Computed values

Crystal & Space group & System & Theory & Remark & Atomic volume [Å³/atom] & measured \\
\hline
CuCoAl₂ & Fm3̄m & - & PBEsol & - & 12.1 & - \\
fluorite-type TiH₂ & - & pressure: 6 GPa & LDA & - & 6.6 & TiH2 (Fm-3m) at ambient pressure: volume = 7.42 Å³/atom (diffraction) \\
ThFe₄Al₈ & I4/mmm & - & r²SCAN & doubtful & 15.0 & - \\
otavite (CdCO₃) & R3̄c & +4.5% (0001) biaxial strain & CHGNet 0.3.0 (machine-learned potential) & - & 12.3 & unstrained CdCO3 (R-3c): volume = 11.39 Å³/atom (diffraction) \\
KNbO₃ & Pm3̄m & uniaxially strained by -1.2% along [111] & r²SCAN & - & 12.7 & unstrained KNbO3 (P4mm): volume = 12.98 Å³/atom (diffraction) \\
Sc₂InN₃ & P4/mmm & - & r²SCAN & - & 11.8 & - \\
Tl₂Te₅ & I4/m & +0.8% (110) biaxial strain & PBEsol & - & 33.8 & - \\
cubic RbPbI₃ & Pm3̄m & - & PBE & - & 52.1 & - \\
Zn₂PbSn & Pm & - & PBE & - & 22.9 & - \\
TaNbC & P3m1 & - & PBEsol & - & 13.7 & - \\
Hg₃SeTe₂ & Imm2 & - & r²SCAN & - & 33.5 & - \\
WTaSeTe₃ & P3m1 & - & rev-vdW-DF2 & - & 25.0 & - \\
ordered In₀.₅Ga₀.₅AlO₃ & R3 & - & PBEsol & - & 9.8 & - \\
K3VBi2O9 & P4/mmm & - & PBEsol & - & 13.7 & - \\
ordered Sc₀.₄Ga₀.₂Al₀.₄N & R3m & - & LDA & - & 11.8 & - \\
ThPt₂Si₂ & P4/nmm & -1% (001) biaxial strain & CHGNet 0.3.0 (machine-learned potential) & - & 18.0 & - \\
Tc & Fm3̄m & - & MACE-MPA-0 (machine-learned potential) & - & 14.7 & Tc (P63/mmc): volume = 14.30 Å³/atom (diffraction) \\
ordered Ni₂Ge₀.₅Si₀.₅ & P6̄m2 & - & PBE & - & 11.6 & - \\
β-GeTe & - & - & PBE & - & 27.0 & volume = 26.81 Å³/atom (diffraction) \\
MoSTe & R3m & +1.2% (0001) biaxial strain & PBE+D3(BJ) & - & 20.5 & - \\
GeO₂ & I4₁/amd & - & PBE+D3 & - & 10.7 & GeO2 (P42/mnm): volume = 9.26 Å³/atom (diffraction) \\
ordered Hf₀.₅Zr₀.₂₅Ti₀.₂₅O₂ & C222 & +3.6% (001) biaxial strain & PBEsol & - & 13.7 & - \\
ordered CdS₀.₅Te₀.₅ & R3m & uniaxially strained by +2% along [11̄00] & PBEsol & - & 29.4 & - \\
Ta2O5 & Pbam & - & LDA & - & 16.4 & Ta2O5 (Pmmm): volume = 12.73 Å³/atom (diffraction) \\